We ran SevenNet-0 (machine-learned potential) on TiCu (P4/mmm) and found that its heat of formation is -0.09 eV atom⁻¹. As measured, TiCu (P4/nmm) has a formation enthalpy of -22.25 kJ/mol, or -0.1153 eV/atom (calorimetry).

We ran PBEsol on ZrTaSi₂ (#11) and found that its heat of formation is -0.74 eV atom⁻¹.

We ran PBE on HfTiC2 (Cmmm) and found that its heat of formation is -0.06 eV atom⁻¹.

We ran PBEsol on HfPd₂NiSi₄ (#6) and found that its heat of formation is -0.47 eV atom⁻¹.